Calculated properties

DFT-r2SCAN gives BeInAlTe3Se (P1) a hole effective mass (harmonic mean over directions) of 0.370 m0, a polycrystalline shear modulus in the Voigt-Reuss-Hill approximation of 22.26 GPa, a Young's modulus (Voigt–Reuss–Hill average) of 55.87 GPa, a frequency of the highest optical mode at Γ in the computed cell of 448.7 cm⁻¹, an energy relative to the composition-weighted average of BeInAlSe4 and BeInAlTe4 in their I-4 forms of 11.40 meV/atom and a νH of 0.255.
DFT-HSE06 gives InGa2Al3As6 (P3m1) (+4.5% biaxial strain in the (0001) plane) an ε⊥ (normal to the (0001) plane) of -1.723 %.
DFT-r2SCAN gives ordered Li0.5Na0.5NbO3 (Pmm2, orthorhombic) a static dielectric constant κ of 55.9.
DFT-r2SCAN gives Ag2TeBr4I2 (I4/m, tetragonal) a calculated Eg of 0.94 eV.
rigid-ion Morse (force field) predicts that BaMg4O5 (C2/m) (remark: without LO-TO splitting) has an ω_max(Γ) of 698 cm⁻¹.
DFT-PBEsol predicts that Co2NbV (P4/mmm, tetragonal) has an electronic density of states near the Fermi level (within about 0.4 eV) of 1.168 states/eV per atom, a frequency of the highest optical mode at Γ in the computed cell of 303.5 cm⁻¹ and an energy relative to the composition-weighted average of CoV and CoNb in their P4/mmm forms of 21.40 meV/atom.
HSE12s+SOC predicts that Y2In2S (R-3m) (-1% biaxial strain in the (0001) plane) has a volume per atom of 26.1 Å³ per atom.
DFT-PBEsol gives ZnSnCl6 (R-3, rhombohedral) (constrained to the CdSnCl6 lattice) (remark: without LO-TO splitting) an ω_max(Γ) of 287 cm⁻¹.
DFT-PBEsol predicts that SrMoO4 (strontium molybdate(VI)) (P4/nbm, tetragonal) has a ΔEf of -2.57 eV/atom. Experimentally, SrMoO4 (tetragonal, I41/a) has a formation enthalpy of -1559 kJ/mol.
N12 predicts that ordered Si1.5Ge0.5C (I-4m2, tetragonal) (+3% biaxial strain in (100), no Poisson relaxation) has an electronic density of states near the Fermi level (within about 0.2 eV) of 0.191 states/eV per atom, an E(ε) − E(0) of 25.07 meV/atom and a mean in-plane stress σ∥ (positive = tensile) of 9.539 GPa.
rev-vdW-DF2 gives Hf2ZrS2Se4 (C2/m) (-1% biaxial strain in the (001) plane) a volume per atom of 24.0 Å³ per atom.
SevenNet-l3i5 (machine-learned potential) gives ordered CsRb0.5Na1.5As (R-3m, rhombohedral) a polycrystalline shear modulus in the Voigt-Reuss-Hill approximation of 4.98 GPa, a Young's modulus (Voigt–Reuss–Hill average) of 13.10 GPa, an elastic modulus C11 of 17.94 GPa, an elastic modulus C12 of 6.16 GPa, an elastic modulus C13 of 8.24 GPa and an elastic modulus C33 of 29.71 GPa.
DFT-HSE06 predicts that CsIrS2 (P-3m1, trigonal) (remark: doubtful: it includes the strain energy of another functional's geometry) has a ΔEf of -0.79 eV/atom.
BEEF-vdW gives NiAl (nickel monoaluminide) (Pmmn, orthorhombic) an electronic density of states near the Fermi level (within about 0.2 eV) of 0.508 states/eV per atom, a ⟨vF⟩ of 4.979 10⁵ m/s, a direction-averaged ωp of 5.563 eV and a (ρλ)_avg over directions of 9.260 10⁻¹⁶ Ω m².
DFT-PBEsol gives Al2LaZn3 (P6/mmm) an elastic modulus C33 of 164.1 GPa, an elastic modulus C44 of 52.27 GPa, a direction-averaged ωp of 5.176 eV, an in-plane Drude plasma frequency of 5.171 eV, a c-axis Drude plasma frequency of 5.185 eV and a (ρλ)_avg over directions of 12.54 10⁻¹⁶ Ω m².
DFT-HSE06 predicts that CsTlCu2Cl4 (I222, orthorhombic) has a calculated Eg of 4.31 eV.
DFT (LDA) gives Sr3SSe2 (P-3m1, trigonal) an electron effective mass of 0.39 m0.
rev-vdW-DF2 predicts that delafossite LaCuO2 (R-3m) has a volume per atom of 18.4 Å³ per atom. Experimentally, LaCuO2 (R-3m) has a volume of 18.10 Å³/atom (diffraction).
DFT-r2SCAN gives ilmenite-type sodium niobium oxide (R-3, rhombohedral) (ε_biax = +1% in the (0001) plane) a calculated Eg of 4.51 eV. Measurements on unstrained NaNbO3 (Pbcm) find a band gap of 3.48 eV.
DFT-PBEsol gives Lu2WO6 (I-42m, tetragonal) an electron effective mass of 2.31 m0.
MACE-MPA-0 (machine-learned potential) gives MgPb2S3 (Immm, orthorhombic) a bulk modulus K of 53 GPa.
OFR2 gives BeZn3Te4 (P-4m2, tetragonal) (ε_biax = +1.2% in the (100) plane) an E(ε) − E(0) of 2.875 meV/atom and a mean in-plane stress σ∥ (positive = tensile) of 1.274 GPa.
DFT-PBEsol gives alpha-iron disilicide (remark: without LO-TO splitting) an ω_max(Γ) of 554 cm⁻¹.
SevenNet-l3i5 (machine-learned potential) predicts that Hf2S (P63/mmc) (-1.2% uniaxial strain along [11-20]) has an E(ε) − E(0) of 1.068 meV/atom and a uniaxial stress (tension positive) of -1.443 GPa.
PBEsol+D3 gives AgBa2TlI6 (R3, rhombohedral) (remark: doubtful: it includes the strain energy of another functional's geometry) a ΔEf of -1.57 eV/atom.
r²SCAN+rVV10 gives ordered In0.75Ga0.25Se0.75S0.25 (Cm, monoclinic) (uniaxially strained by +1% along [001]) a calculated Eg^dir of 0.899 eV.
MS-B86bl gives ordered Mo0.5W0.5Fe3Si2 (I4/mmm, tetragonal) a ΔEf of -0.31 eV/atom.
DFT-PBEsol gives ordered In0.2Ga0.8P0.6As0.4 (I-4m2, tetragonal) a ΔEf of -0.32 eV/atom.
rMS-RPBEl predicts that rutile-type ruthenium oxide (+3.38% shear deformation between [100] and [001]) has an electronic density of states near the Fermi level (within about 0.2 eV) of 0.506 states/eV per atom, an E(ε) − E(0) of 4.505 meV/atom and a shearing stress of 4.008 GPa.
DFT-PBEsol gives Li2MgCdSb2 (P-4m2) a hole effective mass (harmonic mean over directions) of 0.165 m0, a polycrystalline shear modulus in the Voigt-Reuss-Hill approximation of 25.43 GPa, a Young's modulus (Voigt–Reuss–Hill average) of 63.27 GPa, an elastic modulus C11 of 79.10 GPa and an elastic modulus C12 of 17.70 GPa.
PET-OMat-S (machine-learned potential) gives CaNiCuSi2 (I-4m2, tetragonal) a bulk modulus K of 99 GPa.
mBJ predicts that MgSc2SeS2Te (P1, triclinic) has an electron effective mass of 1.66 m0.